With vdW-DF-cx, we obtain for monoclinic potassium lutetium tungstate (remark: without LO-TO splitting) an ω_max(Γ) of 919 cm-1.

Experiment gives Cr2O3 (corundum, R-3c) a smallest direct gap of 3.2 eV (film, 300 K, UV-Vis-IR absorption). With G0W0@HSE06, we obtain for α-chromia (geometry: r2SCAN+U) a calculated smallest valence-to-conduction band separation at the same k-point of 4.95 eV.

Measurements on HfRh3 (Pm-3m) find a = 3.916 Å (Cu3Au type). With revPBE+D3, we obtain for HfRh3 (space group Pm-3m) a cell parameter a of 3.892 Å.

Calculations on NaCl-type terbium nitride with HSEsol yield a shear modulus (isotropic average) of 136 GPa, an E_iso of 326 GPa, an orientation-averaged Poisson's ratio of 0.199, a C11 of 372 GPa, a C12 of 85.1 GPa and a C13 of 85.1 GPa.

In the lab, InAs (F-43m) shows a C44 of 39.6 GPa (cubic ZnS structure). With vdW-DF3-opt2, we obtain for zinc-blende InAs (space group F-43m) a C33 of 73.2 GPa, a C44 of 33.7 GPa and a C66 of 33.7 GPa.

Experimentally, Cl3CsIn (I4/m) has an optical gap of 2.9 eV (charge-ordered distorted double perovskite, 300 K, optical absorbance in diamond anvil cell). With vdW-DF2, we obtain for Cl3CsIn (space group I4/m, no. 87) a calculated smallest valence-to-conduction band separation at the same k-point of 1.94 eV.

Experiment gives Ba (Im-3m) a C44 of 9.5 GPa (300 K, inelastic neutron scattering). Calculations on Ba (barium) (space group Im-3m, no. 229) with AM05 yield a C33 of 11.7 GPa, a C44 of 10.8 GPa and a C66 of 10.8 GPa.

In the lab, CdP4 (P21/c) shows a volume of 20.67 Å³/atom (diffraction). With vdW-DF3-opt2, we obtain for CdP4 (cadmium tetraphosphide) (space group P21/c, no. 14) a volume of 21 Å^3/atom.